Calculated properties

With PBEsol, we obtain for BaPd(IO₃)₄ [P1] a cell volume per atom of 16.2 Å3/atom. As measured, it has a volume of 16.60 Å³/atom (293 K, diffraction).

With HSEsol, we obtain for thortveitite-type Mn₂P₂O₇ [C2/m] a formation enthalpy of -2.40 eV per atom.

With HSE06, we obtain for CuNb3O8 [P21/c] (on the r2SCAN structure) a theoretical band gap of 1.78 eV. Experiment gives it a band gap of 1.3 eV (300 K).

With LAK, we obtain for Rb₂CO₃ [P2₁/c] a cell volume per atom of 17.5 Å3/atom. Experimentally, it has a volume of 17.98 Å³/atom (diffraction).